compound	space group	system	measured	functional	remark	result
In7N3Sb2As2	P1	-	-	PBEsol	-	energy of formation 0.05 eV/atom
Mg4Ag3Ge	R-3m	-	-	HSE06	doubtful: it includes the strain energy of another functional's geometry	energy of formation -0.18 eV/atom
VMoF6	R-3	-	-	LDA	-	largest spin moment on one atom 2.241 μB
BiGaSeO6	P312	at the lattice parameters of BiGaTeO6	-	LDA	-	theoretical smallest direct gap 1.484 eV
Cd4SeSTe2	Aem2	-	-	r2SCAN	-	bulk modulus 48 GPa
CuBr2	I-42d	-	-	SCAN	-	theoretical band gap 0.00 eV
PtTlSe	C2/m	-	-	r2SCAN	-	density of states within about 0.2 eV of the Fermi level 0.130 states/eV per atom
NbCo4Ge3	I4/mmm	-	-	PBEsol	-	lowest optical phonon at the zone centre (negative if imaginary) 71.60 cm⁻¹
IrB2	Pmmn	at 20 GPa	-	TPSS	-	reflectance at 589 nm 54.47 %; refractive index at 589 nm 2.144; extinction coefficient at 589 nm 2.992; refractive index at 193 nm 2.370; extinction coefficient at 193 nm 1.764
scheelite-type YVO4	I41/a	under uniaxial strain of -3% in the [001] direction	unstrained YVO4 (I41/a): a = 5.032, c = 11.233 Å (powder, synchrotron X-ray diffraction); unstrained YVO4 (zircon, I41/amd): density = 4.23 g/cm³ (single crystal)	HSE06	-	lattice constant a 5.061 Å; lattice constant c 10.87 Å; density 4.864 g/cm³; mean distance to the nearest neighbour 1.816 Å; shortest distance from Y to its first shell of neighbours 2.336 Å; longest distance from Y to its first shell of neighbours 2.371 Å
Sr2HgPBi	P21/m	-	-	MACE-MPA-0 (machine-learned potential)	-	bulk modulus 31 GPa
Ta3Au2	I4/mmm	-	-	EAM (force field)	doubtful: it relaxed to a cell whose proportions differ from the given one's by over 8%	shear modulus (Hill average) 43.40 GPa; Young's modulus (Hill average) 119.3 GPa; elastic constant C11 193.6 GPa; elastic constant C12 138.3 GPa; elastic constant C13 144.8 GPa; elastic constant C33 185.1 GPa
Hg2STe	Pmc21	-	-	r2SCAN	-	volume 30.6 Å³/atom
ZrPt4S7Se3	P3m1	(0001) in-plane biaxial strain of +1.6%	-	rev-vdW-DF2	-	volume 19.8 Å³/atom
MgTiO3	Cmcm	-	MgTiO3 (R-3): volume = 10.25 Å³/atom (diffraction)	PBEsol	-	volume 9.6 Å³/atom
rutile VO2	P42/mnm	+3.6% shear strain between [110] and [001]	-	MS-PBEl	-	net moment 0.33 μB/atom
Ti3NbC2N2	R-3m	-	-	r2SCAN	-	volume 10.1 Å³/atom
Hf3CrN4	R-3m	-	-	PBEsol	-	volume 10.6 Å³/atom
Ca3Cu7MgZn	R-3m	R-3m ordering, 100% unlike pairs	-	r2SCAN	-	volume 16.8 Å³/atom
CuIn2AsSe2	I-4m2	-	-	MACE-MPA-0 (machine-learned potential)	-	energy of formation -0.38 eV/atom
WRuCoAl9	R3	-	-	PBEsol	-	volume 14.4 Å³/atom
MgHgZn2S4	I-42m	-	-	WC	doubtful: it includes the strain energy of another functional's geometry	energy of formation -0.81 eV/atom
Ni3Co4Al	P4/mmm	on the lattice of Ti3Co4Al	-	MS0	-	theoretical band gap 0.00 eV
MgHgZn4Te6	P3m1	-	-	PBEsol	-	mean electron mass 0.07 m_e